First-principles data

orthorhombic magnesium gallate (MgGa2O4) in Cmcm, No. 63 by DFT (r2SCAN) (remark: without LO-TO splitting) → maximum zone-center phonon frequency (no LO-TO splitting) 720 1/cm; vs measured: MgGa2O4 (alloy, Fd-3m): highest zone-centre phonon 744 cm⁻¹ (Raman)
HfCoNiSi3 in R3m, +1% biaxial strain in the (0001) plane by hybrid DFT (HSE06) → calculated band gap E_g 0.00 eV